First-principles data

| Crystal | Symmetry | System | experiment | Method | Remark | Result |
|---|---|---|---|---|---|---|
| Bi1 O9 Sc1 Sn2 Sr2 | Cmmm, no. 65 | - | - | LDA | doubtful: it includes the strain energy of another functional's geometry | formation energy per atom -2.5 eV/atom |
| Cd3Se2Te | P2/m | - | - | GGA-PBEsol | - | V/N 24 A^3/atom |
| Al1 Na1 S4 Si1 | I-4, no. 82 | - | - | GGA-PBEsol | - | formation energy per atom -1.0 eV/atom |
| I2 O2 Sr2 Zn1 | C2/m, no. 12 | - | - | MACE-MPA-0 (machine-learned potential) | - | formation energy per atom -2.1 eV/atom |
| CoAg2Cu2 | I4/mmm | - | - | r²SCAN | - | formation energy per atom 0.2 eV/atom |
| Ge4 Ir3 La2 Rh1 | P-4m2, no. 115 | - | - | LDA | - | V/N 18 A^3/atom |
| VWS3Se | P3m1 | at 2 GPa | - | HISS | - | largest local spin magnetic moment μ_spin 1.183 μ_B |
| Al5 Ni4 Ta1 | P4/mmm, no. 123 | biaxial ε∥ = +1.5%, (001) plane | - | HSE | - | calculated band gap Eg 0.0 eV |
| As1 Ba1 Cd1 F1 | P4/nmm, no. 129 | uniaxial strain ∥ [001]: +1.5% | - | GGA-PBEsol | without LO-TO splitting | maximum zone-center phonon frequency (no LO-TO splitting) 251 cm⁻¹ |
| Mo3 S4 Se2 | Cm, no. 8 | biaxial ε∥ = -1.5%, (001) plane | - | r2SCAN+D3(BJ) | - | V/N 18 A^3/atom |
| CrInF6 | R-3 | - | - | LDA+U | - | hole effective mass mh* harmonically averaged over directions 3.958 m_0; largest local spin magnetic moment μ_spin 2.778 μ_B |
| CaNiO3 | Pm-3m | - | - | GGA-PBEsol | doubtful | V/N 10 A^3/atom |
| YLuTa2N4O2 | Fmm2 | on the lattice of LaLuTa2N4O2 | - | HSE | - | onset energy of strong light absorption (abs. coeff. 10/μm) 2.541 eV; reflectivity R(λ = 589 nm) 29.07 %; index of refraction at 589 nm 3.340; extinction coefficient k at 589 nm 0.040; index of refraction at 193 nm 2.124; extinction coefficient k at 193 nm 1.559 |
| UAs | P63/mmc | - | - | WC | doubtful: it includes the strain energy of another functional's geometry | energy relative to the Pm-3m phase 441.1 meV per atom |
| Au6 Pb1 Ti1 | C2/m, no. 12 | - | - | r²SCAN | doubtful | theoretical density 15.51 g/cm^3; cell parameter a 8.998 Å |
| W2SnS6 | P3m1 | -1% biaxial strain in the (0001) plane | - | HSE06+D3(BJ) | - | calculated band gap Eg 0.4 eV |
| Ru2Al3 | I4/mmm | -1.5% biaxial strain in the (001) plane | - | LDA | - | mean density of states in a window of roughly ±0.2 eV centred on EF 0.292 states/eV per atom |
| CaFe7O12 | Im-3 | - | - | optPBE-vdW | not the ground state | mean density of states in a window of roughly ±0.4 eV centred on EF 0.790 states/eV per atom; spin polarization around the Fermi energy -84.23 %; largest local spin magnetic moment μ_spin 2.641 μ_B |
| Co1 Pd1 Ti2 | Pm, no. 6 | - | - | rMS-RPBEl | - | mean density of states in a window of roughly ±0.2 eV centred on EF 0.791 states/eV per atom; average electron speed at the Fermi level 2.525 10⁵ m/s |
| Cu1 Ru5 W2 | Amm2, no. 38 | - | - | HSEsol+SOC | - | calculated band gap Eg 0.0 eV |
| C14H4Te12 | P2_1, no. 4 | - | - | r2SCAN+D3(BJ) | doubtful | electron effective mass m* 2.30 m_0 |
| Cu1 La1 O8 S1 Se1 | P3m1, no. 156 | - | - | TPSSh | - | calculated direct gap Eg,dir 1.631 eV |
| Ni | I4/mmm, no. 139 | - | Ni (Fm-3m): ordered moment = 0.6 μB (for Ni, reduced to saturation at 0 K) | optB88-vdW | - | mean density of states in a window of roughly ±0.2 eV centred on EF 1.421 states/eV per atom; average electron speed at the Fermi level 3.178 10⁵ m/s; spin polarization around the Fermi energy -65.14 %; largest local spin magnetic moment μ_spin 0.565 μ_B |
| Au3 Mg5 | Cmmm, no. 65 | - | - | GGA-PBEsol | - | formation energy per atom -0.5 eV/atom |